Simulation summary

beta-Si3N4 (P63/m), -0.5% uniaxial strain along [0001] by PBE => strain energy 0.430 meV atom⁻¹, stress along the uniaxial loading direction (positive for tension) -2.460 GPa
Cs3ScBr6 (Fm-3m) by r2SCAN => formation energy per atom -2.13 eV atom⁻¹
SnAl4 (R-3m) by PBE => formation energy per atom 0.13 eV atom⁻¹
Hf2TaNbN4 (P3m1), P3m1 site ordering, fraction of unlike pairs = 10% by PET-MAD-S 1.6 (machine-learned potential) => formation energy per atom -1.61 eV atom⁻¹
OsIrSe4 (P2/m) by rVV10 => formation energy per atom -0.06 eV atom⁻¹
delafossite LaCuO2 by PBEsol => mean atomic volume 17.8 Å^3/atom [observed: volume 18.10 Å³/atom (diffraction)]
zinc-blende ZnS, biaxial ε∥ = -1%, (111) plane by PBEsol => mean atomic volume 19.0 Å^3/atom [observed: unstrained ZnS (F-43m): volume 20.51 Å³/atom (diffraction)]
Hf4ZrN5 (I4/mmm), biaxial ε∥ = +1%, (001) plane by r2SCAN => computed Eg 0.00 eV
YPb2 (P6/mmm) by PBEsol (remark: doubtful) => density of states at the Fermi energy 0.590 states/eV per atom
HfGe2VO8 (C222) by PBE (remark: doubtful) => electronic density of states near the Fermi level (within about 0.4 eV) 0.281 states/eV per atom, DOS spin polarization near EF 98.99 %
GaAlN2 (P3m1), +1.5% uniaxial deformation along [0001] by PBE => avg. transverse strain εT -0.261 %
Sc3AlN4 (R-3m) by PBEsol => mean atomic volume 10.5 Å^3/atom